r2SCAN meta-GGA predicts that LiLa₄AuO₈ [Cmmm] has a ρ of 7.13 g/cm^3, an energy above the convex hull of competing phases of -25 meV/atom and a crystal binding energy relative to isolated atoms of 6.08 eV/atom.
HSE06 hybrid DFT predicts that kesterite-type Cu₂MgSnS₄ has a theoretical E_g (direct) of 1.51 eV and a theoretical band gap including spin-orbit coupling of 1.50 eV. As measured, Cu2MgSnS4 (I-4) has a band gap of 1.55 eV (film, optical absorption).